Computed values

1. WC-type tantalum arsenide, C(As), +1.5% equibiaxial strain parallel to (0001), C doping level 25%: r²SCAN electronic density of states near the Fermi level (within about 0.4 eV) 0.419 states/eV per atom
2. triclinic GeSi2 [P-1], neutral Ge(Si) (site 4 of 4), cell size N_atoms = 24: HSE (remark: doubtful: the step to a band edge, which was taken from another method's bands, may not hold here) theoretical largest energy gap near the Fermi level 1.133 eV, theoretical energy gap between occupied and unoccupied states 1.133 eV
3. monoclinic Pt3SSe5 [Cm], two-dimensional (2D) nanosheet, 2-layer slab: optB86b-vdW (remark: doubtful) electron affinity χ 4.95 eV
4. monoclinic ScYSi2O7 [C2]: r²SCAN effective mass of electrons 1.92 m₀
5. HfGeSi2O8 [I-4m2]: SevenNet-l3i5 (machine-learned potential) formation energy -2.48 eV/atom
6. tetragonal In3As2Sb [I-4m2], (100) slab, 6.6 Å thick film: LDA ionization potential (IP) 4.82 eV
7. trigonal MgHg2S3 [P3m1], (11-20) slab, 4.1 Å thick film: r²SCAN theoretical bandgap energy 2.17 eV
8. Mo (molybdenum), neutral Mo(i), cell size N_atoms = 32: GGA-PBEsol greatest distance moved by any host atom 1.077 Å
9. MgCdZnO3 [Cm]: HSE06@PBE theoretical bandgap energy 2.44 eV
10. tetragonal CsTlClI [P4mm], (110) slab, 3.4 Å thick film: HSE06@PBE ionization potential (IP) 5.40 eV
11. monoclinic Sc3Ga2AlN6 [Cm]: WC effective mass of electrons 0.33 m₀
12. 2H-copper indium oxide [P6_3/mmc], (11-20) slab, 8.3 Å thick film: MACE-MPA-0+D3(BJ) (machine-learned potential) surface formation energy 1.13 J/m2
13. rhombohedral CrF3 (chromium trifluoride) [R-3c], (10-10) slab, 4.3 Å thick film: r²SCAN net spin moment 0.75 μB/atom
14. sudovikovite (platinum diselenide), two-dimensional (2D) nanosheet, 3-layer slab: r²SCAN electron affinity χ 4.73 eV
15. SrFI, two-dimensional (2D) nanosheet: PBE+D3(BJ) ionization potential (IP) 6.71 eV
16. Tc (technetium), (0001)-cut slab, roughly 9 Å in thickness, outermost Tc sites occupied by Re: GGA-PBE electronic density of states near the Fermi level (within about 0.2 eV) 0.762 states/eV per atom
17. tetragonal SnSi2 [I4_1/amd], (101) slab, H-terminated 8.0 Å slab: r²SCAN γ (relative to bulk and molecular H2) 0.200 J/m2
18. orthorhombic Ge2N2O [Cmc2_1]: HSE theoretical bandgap energy 4.38 eV
19. trigonal ZrPI [P3m1]: LDA formation energy -1.00 eV/atom
20. CuNi3Sn2, (001)-cut slab, film thickness ca. 13 Å, Miller indices {001} referred to the underlying tetragonal lattice: PBEsol+SOC electronic density of states near the Fermi level (within about 0.2 eV) 0.750 states/eV per atom
21. tetragonal Ti2ZrCN2 [I4mm]: r²SCAN electronic density of states near the Fermi level (within about 0.2 eV) 0.327 states/eV per atom
22. ZnCdSn2As2P2 [P1]: optB88-vdW energy relative to the composition-weighted average of ZnSnAsP and CdSnAsP in their Cc forms 6.109 meV/atom
23. orthorhombic Ti2TaRuO8 [Immm]: GGA-PBEsol (remark: doubtful) electronic density of states near the Fermi level (within about 0.4 eV) 0.314 states/eV per atom, degree of spin polarisation around EF -39.55 %
24. cubic Ga3YN4 [P-43m], neutral Ga(Y), 32-atom supercell, elemental reference states: RPBE (remark: doubtful: it includes the strain energy of another functional's geometry) defect formation enthalpy ΔHf 0.50 eV
25. monoclinic ordered SnS1.25Se0.75 [Pm], two-dimensional (2D) nanosheet, 2-layer slab: HSE06@PBE theoretical lowest direct bandgap 1.666 eV [measured: bulk SnS1.25Se0.75 (alloy, P-3m1): optical gap = 1.71 eV (300 K, piezoreflectance)]
26. trigonal Ga2AlP3 [P3m1], (11-20) slab, 5.8 Å thick film: HSE06@PBE ionization potential (IP) 6.00 eV
27. WRuO4, (100)-cut slab, film thickness ca. 10 Å, Miller indices {110} referred to the underlying tetragonal lattice: LDA vacuum work function 5.88 eV
28. CoAgAl2 [P4/mmm], Au substituting for Ag, under -3% of biaxial strain in the (001) plane (on the ordered crystal's own axes), 1 in 8: AM05 electronic density of states near the Fermi level (within about 0.4 eV) 0.450 states/eV per atom, net spin magnetisation per cell 0.013 Bohr magnetons, largest local spin magnetic moment μ_spin 0.004 Bohr magnetons
29. Al4GeO8 [C2/m], (001) surface, 7.6 Å film: GGA-PBEsol nearest-neighbor distance averaged over all atoms 1.793 Å, height difference between the highest and lowest nuclei in the film 6.780 Å, minimum atomic pair distance r_min 1.729 Å
30. L12 FePd3 [Pm-3m]: GGA-PBE a-axis length 3.888 Å, density 10.60 g/cm3, nearest-neighbor distance averaged over all atoms 2.749 Å, minimum atomic pair distance r_min 2.749 Å [measured: a = 3.851 Å (cP4, L1_2 type)]
31. monoclinic ordered Zr0.25Ti0.75O2 [P2], neutral Ti(i), cell size N_atoms = 24: r²SCAN greatest distance moved by any host atom 0.221 Å
32. orthorhombic Li2CuO2 (lithium cuprate) [Immm]: GGA-PBE a-axis length 2.904 Å, unit cell dimension b 3.721 Å, lattice parameter c 9.325 Å [measured: a = 3.659, b = 2.859, c = 9.386 Å (295 K, powder XRD, on the paper's own axes)]